Computed values

PbFCl-type ZrOS (+1% strain applied along the [110] axis) was studied in DFT-PBEsol, where its mean lateral strain ε_lat equals -0.254 %.
Within DFT-PBE, a 2D form of InBiPBr (ε_biax = +4% in plane) (remark: without LO-TO splitting) is found to have a top zone-centre optical mode of 235 cm^-1.
NbRu (space group P4/mmm) (at a pressure of 12 GPa) was studied in PET-OMat-S (machine-learned potential), where its average volume per atom equals 15.3 Å^3/atom. As measured, NbRu (P4/mmm) at ambient pressure has a volume of 15.88 Å³/atom (diffraction).
Within PBE+U, Mn2NiTeO6 (space group P21/c) is found to have an average volume per atom of 11.2 Å^3/atom.
Within HSE06@PBE, KBr (space group Fm-3m) (lattice fixed to that of KCl) is found to have a calculated direct band gap of 6.030 eV. As measured, unstrained KBr (rock salt, Fm-3m) has a band gap of 7.4 eV (mostly low-temperature values).
Within HSE06@PBE, MgCd5Se3Te3 (space group P3m1) (+0.5% strain applied along the [0001] axis) is found to have a calculated direct band gap of 1.020 eV.
PbGeCTe (space group R3m) was studied in MACE-MPA-0 (machine-learned potential) (remark: doubtful: it includes the strain energy of another functional's geometry), where its heat of formation equals 0.61 eV/atom.
Within optB88-vdW+U, AuCuHgI4 (space group P222) is found to have a m_h* (harmonic average over directions) of 0.360 mₑ.
Sn2HfSiO8 (space group C2) was studied in DFT-PBE, where its average volume per atom equals 20.9 Å^3/atom.
Within DFT-PBE, CoPtPdZn (space group Pmm2) (-2% equibiaxial strain in (100)) is found to have an average volume per atom of 13.7 Å^3/atom.
A sheet of Ni2PClBr2 (+3% uniaxial strain in its plane, at right angles to a shortest lattice vector) was studied in DFT-PBEsol, where its lattice parameter a equals 3.447 Å, its lattice parameter b equals 4.791 Å, its average nearest-neighbor distance equals 2.314 Å, its vertical distance between the top and bottom atoms equals 5.137 Å, its min. Br–1NN distance equals 2.374 Å and its maximum distance from Br to its first-shell neighbors equals 2.399 Å.
Within DFT (LDA), B2NP (space group Pmm2) is found to have a calculated band gap E_g of 0.36 eV.
Within DFT-PBEsol, β-LiPb (space group Pm-3m) (-2.4% uniaxial strain along [110]) is found to have a calculated band gap E_g of 0.00 eV.
GeSi11 (space group P3m1) was studied in GFN1-xTB (tight binding), where its m_h* (harmonic average over directions) equals 0.364 mₑ.
Within DFT-PBEsol, NbTi3Se8 (space group P-4m2) (at a pressure of 1 GPa) (remark: doubtful) is found to have a DOS within ~0.4 eV of E_F of 0.642 states/eV per atom and a spin polarisation of the electronic states near the Fermi level of 28.66 %.
CoNiGeSi (space group P2_1) (-0.8% equibiaxial strain in (001)) was studied in WC, where its average volume per atom equals 11.5 Å^3/atom.
alpha-quartz GeO2 (space group P3_221) was studied in DFT (LDA), where its ρ_calc equals 4.476 g/cm3, its average nearest-neighbor distance equals 1.741 Å, its lattice parameter a equals 4.889 Å, its lattice parameter c equals 5.626 Å and its mean bond length between the Ge site and its 4 nearest neighbours equals 1.745 Å. As measured, it has a density of 4.228 g/cm³ (α-quartz type, 298 K) and a = 4.972, c = 5.684 Å (trigonal, C8 type).
Sr2ZrPbO6 (space group I4/m) was studied in SCAN (remark: doubtful), where its m_h* (harmonic average over directions) equals 1.721 mₑ.
Within DFT-PBE, GeSnO3 (space group Pm-3m) is found to have an average volume per atom of 13.2 Å^3/atom.
Ta3VO10 (space group Amm2) (under +4.5% shear between [001] and [100]) was studied in DFT-PBE (remark: doubtful), where its average electron effective mass equals 1.87 mₑ.
Within DFT (LDA), GaAl4As5 (space group Imm2) (-0.5% strain applied along the [001] axis) is found to have a maximum distance from Al to its first-shell neighbors of 2.443 Å and a mean lateral strain ε_lat of 0.167 %.
In2Al3As5 (space group R3m) (+1% biaxial strain in the (0001) plane) was studied in LAK, where its average electron effective mass equals 0.09 mₑ.
Within GW (G0W0@PBE), PbAs2Se2Te2 (space group R-3m) (remark: doubtful: the step to a band edge, which was taken from another method's bands, may not hold here) is found to have a calculated band gap E_g of 0.29 eV.
TaW4 (space group C2/m) was studied in DFT-PBEsol, where its average volume per atom equals 16.0 Å^3/atom.